According to r²SCAN+U+rVV10 shifted to the HSE06 gap, Co(OH)F in R3m has a refractive index in the long-wavelength limit of 1.60, an optical dielectric constant of 2.55, a 589 nm refractive index of 1.61, a zero-frequency electronic birefringence Δn(0) of 0.031, a Δn at 589 nm of 0.036 and an Abbe coefficient of 56.
At the r²SCAN shifted to the HSE06 gap with spin–orbit coupling level, Li$_{6}$TlNbO$_{6}$ in R$\bar{3}$m shows a refractive index in the long-wavelength limit of 2.12, an optical dielectric constant of 4.48, a 589 nm refractive index of 2.19, a zero-frequency electronic birefringence Δn(0) of 0.064, a Δn at 589 nm of 0.077 and an Abbe coefficient of 20.
At the r²SCAN+rVV10 shifted to the HSE06 gap level, CsBaVS4 in Pnma shows a refractive index in the long-wavelength limit of 2.31, an optical dielectric constant of 5.34, a 589 nm refractive index of 2.54, a zero-frequency electronic birefringence Δn(0) of 0.033, a Δn at 589 nm of 0.091 and a direct-transition absorption onset at α = 1 × 10⁴ cm⁻¹ of 2.56 eV.
According to r²SCAN+rVV10 shifted to the HSE06 gap, BaMgBiF in P4/nmm has a refractive index in the long-wavelength limit of 2.80, an optical dielectric constant of 7.82, a 589 nm refractive index of 3.29, a zero-frequency electronic birefringence Δn(0) of 0.129, a Δn at 589 nm of 0.299 and a direct-transition absorption onset at α = 1 × 10⁴ cm⁻¹ of 2.25 eV.
At the r²SCAN+rVV10 shifted to the HSE06 gap level, Ca$_{5}$Sb$_{2}$P in Pnma shows a refractive index in the long-wavelength limit of 3.16, an optical dielectric constant of 9.99, a 589 nm refractive index of 3.54, a zero-frequency electronic birefringence Δn(0) of 0.110, a Δn at 589 nm of 0.454 and a direct-transition absorption onset at α = 1 × 10⁴ cm⁻¹ of 0.89 eV.
According to r²SCAN+rVV10 shifted to the HSE06 gap, Ca$_{2}$HfSe$_{4}$ in Pbam has a refractive index in the long-wavelength limit of 2.60, an optical dielectric constant of 6.76, a 589 nm refractive index of 2.94, a zero-frequency electronic birefringence Δn(0) of 0.114, a Δn at 589 nm of 0.397 and a direct-transition absorption onset at α = 1 × 10⁴ cm⁻¹ of 2.18 eV.
At the r²SCAN+U shifted to the HSE06 gap level, SrCoRuO$_{5}$ in C2/c shows a refractive index in the long-wavelength limit of 2.58, an optical dielectric constant of 6.66, a 589 nm refractive index of 2.99, a zero-frequency electronic birefringence Δn(0) of 0.123, a Δn at 589 nm of 0.235 and a direct-transition absorption onset at α = 1 × 10⁴ cm⁻¹ of 2.39 eV.
According to r²SCAN+rVV10 shifted to the HSE06 gap, K$_{2}$Sc$_{2}$PaS$_{6}$ in C2/m has a refractive index in the long-wavelength limit of 2.25, an optical dielectric constant of 5.04, a 589 nm refractive index of 2.09, a zero-frequency electronic birefringence Δn(0) of 0.273, a Δn at 589 nm of 0.016 and a direct-transition absorption onset at α = 1 × 10⁴ cm⁻¹ of 1.65 eV.
At the r²SCAN+rVV10 shifted to the HSE06 gap level, FrYMnSe$_{3}$ in Cmcm shows a refractive index in the long-wavelength limit of 2.27, an optical dielectric constant of 5.13, a 589 nm refractive index of 2.40, a zero-frequency electronic birefringence Δn(0) of 0.158, a Δn at 589 nm of 0.228 and an Abbe coefficient of 11.
According to r²SCAN+rVV10 shifted to the HSE06 gap, Sn2Se3 in Pnma has a refractive index in the long-wavelength limit of 3.30, an optical dielectric constant of 10.9, a 589 nm refractive index of 4.35, a zero-frequency electronic birefringence Δn(0) of 0.245, a Δn at 589 nm of 0.572 and a direct-transition absorption onset at α = 1 × 10⁴ cm⁻¹ of 1.29 eV.
According to r²SCAN shifted to the HSE06 gap, Nd(OH)$_{2}$Cl in P2$_{1}$/m has a refractive index in the long-wavelength limit of 1.81, an optical dielectric constant of 3.28, a 589 nm refractive index of 1.83, a zero-frequency electronic birefringence Δn(0) of 0.024, a Δn at 589 nm of 0.024 and an Abbe coefficient of 51.
According to r²SCAN+U shifted to the HSE06 gap, CeOF in R$\bar{3}$m has a refractive index in the long-wavelength limit of 1.82, an optical dielectric constant of 3.31, a 589 nm refractive index of 1.85, a zero-frequency electronic birefringence Δn(0) of 0.029, a Δn at 589 nm of 0.034 and an Abbe coefficient of 35.
According to r²SCAN+rVV10 shifted to the HSE06 gap, YSCl in Pmmn has a refractive index in the long-wavelength limit of 2.08, an optical dielectric constant of 4.31, a 589 nm refractive index of 2.15, a zero-frequency electronic birefringence Δn(0) of 0.164, a Δn at 589 nm of 0.206 and an Abbe coefficient of 19.
According to r²SCAN shifted to the HSE06 gap, RbKCdO2 in I4mm has a refractive index in the long-wavelength limit of 1.79, an optical dielectric constant of 3.20, a 589 nm refractive index of 1.85, a zero-frequency electronic birefringence Δn(0) of 0.280, a Δn at 589 nm of 0.329 and an Abbe coefficient of 16.
According to r²SCAN shifted to the HSE06 gap, Sr$_{8}$CaCu$_{4}$Re$_{3}$O$_{24}$ in Pm$\bar{3}$m has a refractive index in the long-wavelength limit of 2.50, an optical dielectric constant of 6.27, a 589 nm refractive index of 3.51, a direct-transition absorption onset at α = 1 × 10⁴ cm⁻¹ of 2.11 eV, a calculated E$_{onset}$ − E$_{g}$ of 0.00 eV and a direct-transition absorption onset at α = 10 × 10⁴ cm⁻¹ of 2.15 eV.
At the r²SCAN shifted to the HSE06 gap level, ordered GeTe$_{0.5}$Se$_{0.5}$ in R$\bar{3}$m shows a refractive index in the long-wavelength limit of 7.15, an optical dielectric constant of 51.2, a 589 nm refractive index of 4.24, a zero-frequency electronic birefringence Δn(0) of 0.113, a Δn at 589 nm of 0.040 and a direct-transition absorption onset at α = 1 × 10⁴ cm⁻¹ of 0.55 eV.
At the r²SCAN+U shifted to the HSE06 gap level, NiU2O6 in P321 shows a refractive index in the long-wavelength limit of 2.17, an optical dielectric constant of 4.70, a 589 nm refractive index of 2.23, a zero-frequency electronic birefringence Δn(0) of 0.011, a Δn at 589 nm of 0.014 and an Abbe coefficient of 26.
At the r²SCAN shifted to the HSE06 gap level, Ba$_{3}$Y$_{4}$O$_{9}$ in R32 shows a refractive index in the long-wavelength limit of 1.93, an optical dielectric constant of 3.72, a 589 nm refractive index of 1.97, a zero-frequency electronic birefringence Δn(0) of 0.021, a Δn at 589 nm of 0.025 and an Abbe coefficient of 36.
According to r²SCAN shifted to the HSE06 gap, Na$_{5}$Bi(P$_{2}$O$_{7}$)$_{2}$ in P$\bar{1}$ has a refractive index in the long-wavelength limit of 1.65, an optical dielectric constant of 2.71, a 589 nm refractive index of 1.66, a zero-frequency electronic birefringence Δn(0) of 0.024, a Δn at 589 nm of 0.026 and an Abbe coefficient of 50.
According to r²SCAN+rVV10 shifted to the HSE06 gap, C$_{16}$H$_{20}$CoN$_{14}$S$_{2}$ in P$\bar{1}$ has a refractive index in the long-wavelength limit of 1.68, an optical dielectric constant of 2.82, a 589 nm refractive index of 1.70, a zero-frequency electronic birefringence Δn(0) of 0.189, a Δn at 589 nm of 0.205 and an Abbe coefficient of 45.
At the r²SCAN+U shifted to the HSE06 gap level, BaFe$_{2}$Nb$_{4}$O$_{14}$ in P$\bar{1}$ shows a refractive index in the long-wavelength limit of 1.91, an optical dielectric constant of 3.64, a 589 nm refractive index of 1.96, a zero-frequency electronic birefringence Δn(0) of 0.058, a Δn at 589 nm of 0.065 and an Abbe coefficient of 25.
According to r²SCAN shifted to the HSE06 gap, Li$_{5}$Nb$_{6}$O$_{18}$ in P1 has a refractive index in the long-wavelength limit of 2.19, an optical dielectric constant of 4.81, a 589 nm refractive index of 2.32, a zero-frequency electronic birefringence Δn(0) of 0.091, a Δn at 589 nm of 0.148 and a direct-transition absorption onset at α = 1 × 10⁴ cm⁻¹ of 2.40 eV.
According to r²SCAN+rVV10 shifted to the HSE06 gap, FrUSe$_{3}$ in Pm$\bar{3}$m has a refractive index in the long-wavelength limit of 3.17, an optical dielectric constant of 10.1, a 589 nm refractive index of 2.40, a direct-transition absorption onset at α = 1 × 10⁴ cm⁻¹ of 1.09 eV, a calculated E$_{onset}$ − E$_{g}$ of 0.08 eV and a direct-transition absorption onset at α = 10 × 10⁴ cm⁻¹ of 1.20 eV.
At the r²SCAN+rVV10 shifted to the HSE06 gap level, C$_{11}$H$_{12}$N$_{4}$S$_{2}$ in P$\bar{1}$ shows a refractive index in the long-wavelength limit of 1.94, an optical dielectric constant of 3.78, a 589 nm refractive index of 2.10, a zero-frequency electronic birefringence Δn(0) of 0.679, a Δn at 589 nm of 0.956 and a direct-transition absorption onset at α = 1 × 10⁴ cm⁻¹ of 2.91 eV.
At the r²SCAN+U shifted to the HSE06 gap level, Ni$_{5}$Nb(PO$_{4}$)$_{6}$ in R3 shows a refractive index in the long-wavelength limit of 2.37, an optical dielectric constant of 5.63, a 589 nm refractive index of 1.48, a zero-frequency electronic birefringence Δn(0) of 0.309, a Δn at 589 nm of 0.031 and a direct-transition absorption onset at α = 1 × 10⁴ cm⁻¹ of 1.15 eV.
At the r²SCAN+U shifted to the HSE06 gap level, Ba$_{2}$CaNi$_{3}$F$_{12}$ in R$\bar{3}$m shows a refractive index in the long-wavelength limit of 1.54, an optical dielectric constant of 2.37, a 589 nm refractive index of 1.55, a zero-frequency electronic birefringence Δn(0) of 0.010, a Δn at 589 nm of 0.010 and an Abbe coefficient of 76.
According to r²SCAN shifted to the HSE06 gap, K$_{3}$Nb(O$_{2}$)$_{4}$ in I$\bar{4}$2m has a refractive index in the long-wavelength limit of 1.70, an optical dielectric constant of 2.90, a 589 nm refractive index of 1.72, a zero-frequency electronic birefringence Δn(0) of 0.089, a Δn at 589 nm of 0.091 and an Abbe coefficient of 45.
According to r²SCAN shifted to the HSE06 gap, Rb$_{2}$BaPt$_{2}$(CN)$_{8}$ in P4/mmm has a refractive index in the long-wavelength limit of 1.77, an optical dielectric constant of 3.14, a 589 nm refractive index of 1.85, a zero-frequency electronic birefringence Δn(0) of 0.104, a Δn at 589 nm of 0.028 and an Abbe coefficient of 7.3.
When MgGa2Se4 (I-4) is measured, the size of the birefringence is 0.048 (at 546 nm, polarizing microscope with Berek compensator). At the r²SCAN+rVV10 shifted to the HSE06 gap level, MgGa$_{2}$Se$_{4}$ in R$\bar{3}$m shows a refractive index in the long-wavelength limit of 2.54, an optical dielectric constant of 6.44, a 589 nm refractive index of 2.73, a zero-frequency electronic birefringence Δn(0) of 0.122, a Δn at 589 nm of 0.186 and a direct-transition absorption onset at α = 1 × 10⁴ cm⁻¹ of 2.25 eV.
According to r²SCAN+rVV10 shifted to the HSE06 gap, NaBr·H$_{2}$O in Pmma has a refractive index in the long-wavelength limit of 1.59, an optical dielectric constant of 2.53, a 589 nm refractive index of 1.61, a zero-frequency electronic birefringence Δn(0) of 0.059, a Δn at 589 nm of 0.063 and an Abbe coefficient of 41.
According to r²SCAN+U shifted to the HSE06 gap, RaLaFeO$_{4}$ in I4mm has a refractive index in the long-wavelength limit of 2.11, an optical dielectric constant of 4.44, a 589 nm refractive index of 2.17, a zero-frequency electronic birefringence Δn(0) of 0.029, a Δn at 589 nm of 0.025 and an Abbe coefficient of 22.
Experimentally, CoSiF6(H2O)6 (phase not stated) has a refractive index of 1.382 (at 589 nm, in the basal plane). At the r²SCAN+U+rVV10 shifted to the HSE06 gap level, CoSiF$_{6}$·6H$_{2}$O in P$\bar{1}$ shows a refractive index in the long-wavelength limit of 1.42, an optical dielectric constant of 2.03, a 589 nm refractive index of 1.43, a zero-frequency electronic birefringence Δn(0) of 0.015, a Δn at 589 nm of 0.014 and an Abbe coefficient of 95.